Calculated properties

Crystal & Symmetry & Case & Theory & Remark & Result & experiment \\
\hline
Zr4CuGa & P4/mcc & (101) surface, 8.1 Å slab & optB88-vdW & - & work function Φ 3.27 eV & - \\
Ti2CoZn & P4/mmm & (110) surface, 8.5 Å film & r2SCAN & - & surface energy γ 1.63 J m⁻² & - \\
Ba2NbSnO6 & Fm-3m & - & PBEsol & - & S-wave velocity of the polycrystalline material 3.134 km/s; Debye temperature Θ_D from the average sound velocity 424.9 K & - \\
La8Ge3Se5 & R-3m & S substituting for Se (site 1 of 3), 1 in 10 & r2SCAN & - & energy of substitution -0.26 eV & - \\
In5Ga2Sn4 & C2/m & neutral Sn vacancy (8-fold site), 33-atom cell, from the pure elements & PET-MAD-S 1.6 (machine-learned potential) & - & formation energy E_f 0.10 eV & - \\
In4HgTe3 & P2/c & - & r2SCAN & - & minimum atomic pair distance r_min 3.043 Å & - \\
Mg3ZrPt2 & Pmc21 & (110) surface, 7.4 Å slab & r2SCAN+SOC & - & work function Φ 3.72 eV & - \\
V3Ru2 & P4/mmm & (110) surface, 8.4 Å slab & r2SCAN+rVV10 & - & work function Φ 4.79 eV & - \\
InAl3As2Sb2 & P-4m2 & neutral As-on-Al antisite (next to 2 As and 2 Sb), 32-atom cell, from the pure elements & LDA & doubtful: it includes the strain energy of another functional's geometry & formation energy E_f 1.73 eV & - \\
CaAg2In & Fm-3m & - & PBEsol & - & formation energy per atom -0.31 eV per atom & - \\
KCr4O8 & I4/m & - & r2SCAN & - & unit-cell parameter a 9.745 Å; length of lattice vector c 2.937 Å & a = 9.76, c = 2.93 Å \\
BaGa2O4 & Cc & - & optB88-vdW & - & theoretical widest gap in the density of states around E_F 2.968 eV; theoretical energy gap between occupied and unoccupied states 2.968 eV & - \\
PbB2Se4 & I422 & (100) surface, 3.7 Å slab & HSE06 & - & ionization potential (IP) 5.69 eV & - \\
BiGaSe3 & P-1 & neutral vacancy on the gallium sublattice, calculated in a cell of 30 atoms & PBEsol & doubtful: the moment doesn't fit the electron count, so bands are partly filled on this k-mesh & net spin magnetization integrated over the cell 0.881 μB; largest single-site spin moment (m_max) 0.155 μB & - \\
RhPt2Pd8 & C2/m & (110) surface, 11.2 Å slab & BEEF-vdW & - & D(E) averaged from about 0.2 eV below to about 0.2 eV above E_F 2.072 states/eV per atom & - \\
CaTi2WO8 & C2/m & (100) surface, 3.5 Å slab & r2SCAN & - & ionization potential (IP) 5.25 eV & - \\